Calculated properties

Crystal & Symmetry & Case & Method & Remark & Result & observed \\
\hline
wurtzite aluminum antimonide & - & (0001) biaxial strain, ε = -0.75% & PET-OMAD-S (machine-learned potential) & - & volume 28.8 Å³/atom & unstrained AlSb (F-43m): volume 28.86 Å³/atom (diffraction) \\
BiAgSrBa & F-43m & - & r²SCAN & without LO-TO splitting & highest zone-center phonon frequency 97 cm-1 & - \\
InPtRu2 & I4/mmm & - & HISS+SOC & - & density of states within about 0.2 eV of the Fermi level 0.524 states/eV per atom; mean Fermi velocity 4.463 10⁵ m/s & - \\
Sb3GaN2As2 & Cmm2 & in the In3GaN2As2 lattice & r²SCAN & without LO-TO splitting & highest zone-center phonon frequency 625 cm-1 & - \\
CaLiN & P42/mmc & - & HSE & doubtful: it includes the strain energy of another functional's geometry & formation energy -0.65 eV/atom & CaLiN (Pnma): formation enthalpy -0.749 eV/atom (powder, high-temperature oxide melt drop solution calorimetry) \\
LiSrIrH6 & F-43m & - & SevenNet-l3i5 (machine-learned potential) & - & elastic constant C11 57.59 GPa; elastic constant C12 24.43 GPa; elastic constant C44 -108.3 GPa & - \\
Fe3CaSr2Si6 & C2/m & - & vdW-DF3-opt2 & - & density of states within about 0.4 eV of the Fermi level 0.710 states/eV per atom & - \\
ordered Zr0.25Ti0.75Au & P4mm & - & WC & - & density of states within about 0.2 eV of the Fermi level 0.556 states/eV per atom & - \\
ordered HgSi0.25Ge0.75Te & P3m1 & - & GGA-PBEsol & without LO-TO splitting & highest zone-center phonon frequency 227 cm-1 & - \\
Cr2MnTe4 & P-1 & - & LDA & - & net magnetic moment 0.00 μB/atom & - \\
cubic perovskite FeBaO3 & - & pressure: 1.5 GPa & HSE & - & theoretical band gap 0.00 eV & - \\
ordered Ti0.5Hf0.5S0.5Se1.5 & P3m1 & pressure: 1.5 GPa & GGA-PBEsol & - & theoretical band gap 0.00 eV & - \\
Au3RhV4 & I4/mmm & - & SevenNet-0 (machine-learned potential) & without LO-TO splitting & highest zone-center phonon frequency 188 cm-1 & - \\
Cu2AgIr & P4/mmm & pressure: 10 GPa & LDA & - & density of states within about 0.2 eV of the Fermi level 0.839 states/eV per atom; mean Fermi velocity 3.692 10⁵ m/s & - \\
CuSrBaGe & R3m & - & GGA-PBEsol & - & elastic constant C13 6.97 GPa; elastic constant C33 30.69 GPa; elastic constant C44 1.84 GPa; Drude plasma energy (mean over directions) 2.461 eV; Drude plasma energy (in the basal plane) 2.808 eV; Drude plasma energy (along c) 1.547 eV & - \\
Sb2Se2Te & R-3m & +3% shear deformation between [11-20] and [0001] & rVV10 & without LO-TO splitting & highest zone-center phonon frequency 178 cm-1 & - \\
Cs2SeF2Cl4 & I4/mmm & - & SG4 & - & hole mass (harmonic mean over directions) 1.977 m_e & - \\
ScLuS2Br2 & Pmm2 & - & r²SCAN+D3(BJ) & - & theoretical band gap 2.50 eV & - \\
cadmium selenide & P42/mnm & - & WC & - & theoretical smallest direct gap 0.770 eV & CdSe (wurtzite, P63mc): band gap 1.73 eV \\
δ1-molybdenum mononitride & - & - & HSE & - & density of states within about 0.2 eV of the Fermi level 0.435 states/eV per atom; mean Fermi velocity 7.828 10⁵ m/s & - \\
Al3B2As5 & Imm2 & - & GGA-PBEsol & - & volume 18.8 Å³/atom & - \\
Cu3Co6Nb2Ta & Immm & - & HSE & - & theoretical band gap 0.00 eV & - \\
SnSr2BaC & P4/mmm & - & r²SCAN & - & density of states within about 0.2 eV of the Fermi level 0.971 states/eV per atom; Drude plasma energy (mean over directions) 3.739 eV; Drude plasma energy (in the basal plane) 1.959 eV; Drude plasma energy (along c) 5.854 eV; resistivity times mean free path, ρλ (mean over directions) 19.60 10⁻¹⁶ Ω m²; resistivity times mean free path, ρλ (in the basal plane) 42.42 10⁻¹⁶ Ω m² & - \\
Ag2In3 & P-3m1 & - & GGA-PBEsol & without LO-TO splitting & highest zone-center phonon frequency 138 cm-1 & - \\